Simulation summary

[rev-vdW-DF2] Ta3AlC2 (space group P63/mmc, #194), uniaxial [0001] strain of +2%: density of states within about 0.4 eV of the Fermi level = 0.187 states/eV per atom
[PET-MAD-S 1.6 (machine-learned potential)] γ-Si3N4, pressure: 6 GPa: volume = 8.1 Å³ per atom; vs experiment: Si3N4 (P63/m) at ambient pressure: volume = 10.39 Å³/atom (150 K, diffraction)
[bond-order (force field)] ordered CdSe0.5Te0.5 (space group C222, #21), P-4m2 ordered phase: energy relative to the C222 order = 2.940 meV/atom
[MACE-MPA-0 (machine-learned potential)] Cu2AgAl (space group Fm-3m, #225): volume = 14.1 Å³ per atom